Simulation summary

r2SCAN predicts that Heusler Pd₂MnSn has a unit cell dimension a of 6.390 angstrom. In experiments on it, a = 6.38 Å (L21, 298 K).
r2SCAN-L predicts that cubic YbB₆ (ytterbium hexaboride) in No. 221 has a unit cell dimension a of 4.110 angstrom. Experiment gives it a = 4.13 Å (D2_1 (CaB6 type)).
RPBE predicts that cubic Tl₃VS₄ (thallium vanadium sulfide) in No. 217 has a unit cell dimension a of 7.909 angstrom. In the lab, Tl3VS4 (I-43m) shows a = 7.497 Å (cubic).
r2SCAN+D4 predicts that hcp cadmium metal in No. 194 has a unit cell dimension a of 2.949 angstrom and a length of lattice vector c of 5.753 angstrom. Measurements on Cd (P63/mmc) find a = 2.979, c = 5.619 Å (hexagonal).
LAK gives calomel (dimercury dichloride) a unit cell dimension a of 4.591 angstrom and a length of lattice vector c of 11.162 angstrom. When it is measured, a = 4.46, c = 10.91 Å (HgCl type).
PBEsol predicts that tetragonal Na₃WO₄Cl in No. 129 has a unit cell dimension a of 7.505 angstrom and a length of lattice vector c of 5.326 angstrom. In the lab, it shows a = 7.518, c = 5.36 Å (293 K, diffraction).
optB86b-vdW predicts that monoclinic Na₂In₂GeSe₆ in No. 9 has a unit cell dimension a of 12.772 angstrom, a cell parameter along the b axis of 8.132 angstrom, a length of lattice vector c of 12.882 angstrom and a lattice angle β of 108.95 °.
vdW-DF-cx gives tetragonal Li₂PbGeS₄ in No. 121 a unit cell dimension a of 6.533 angstrom and a length of lattice vector c of 7.687 angstrom. As measured, it has a = 6.522, c = 7.76 Å.
BEEF-vdW gives Ni2VGa in Fm-3m a unit cell dimension a of 5.830 angstrom. Measurements on Ni2VGa (Fm-3m) find a = 5.806 Å (diffraction).
SCAN gives Ce3Pd3Bi4 in I-43d a unit cell dimension a of 9.952 angstrom. In experiments on it, a = 10.052 Å (X-ray diffraction).
HSEsol predicts that A15 Cr₃Ga has a unit cell dimension a of 4.914 angstrom. When it is measured, a = 4.652 Å (diffraction).
r2SCANh predicts that defect stannite HgIn₂Te₄ has a unit cell dimension a of 6.252 angstrom and a length of lattice vector c of 12.809 angstrom. Measurements on it find a = 6.186, c = 12.37 Å (defect stannite).
HSEsol gives monoclinic CuMnO₂ a unit cell dimension a of 5.578 angstrom, a cell parameter along the b axis of 2.849 angstrom, a length of lattice vector c of 5.824 angstrom and a lattice angle β of 104.00 °. Experiment gives it a = 5.592, b = 2.883, c = 5.892 Å (on the paper's own axes).
BEEF-vdW predicts that orthoferrite samarium ferrite in No. 62 has a unit cell dimension a of 5.717 angstrom, a cell parameter along the b axis of 7.768 angstrom and a length of lattice vector c of 5.423 angstrom. Experimentally, it has a = 5.591, b = 7.711, c = 5.402 Å (295 K, powder XRD, on the paper's own axes).
PBE+U gives orthorhombic Sr₂(VO)₃(SeO₃)₅ in No. 62 a unit cell dimension a of 17.262 angstrom, a cell parameter along the b axis of 10.805 angstrom and a length of lattice vector c of 9.214 angstrom. When it is measured, a = 16.921, b = 10.644, c = 9.059 Å (293 K, diffraction, on the paper's own axes).
r2SCANh predicts that trigonal EuCd₂P₂ in No. 164 has a unit cell dimension a of 4.332 angstrom and a length of lattice vector c of 7.164 angstrom. When it is measured, a = 4.324, c = 7.179 Å (powder X-ray diffraction).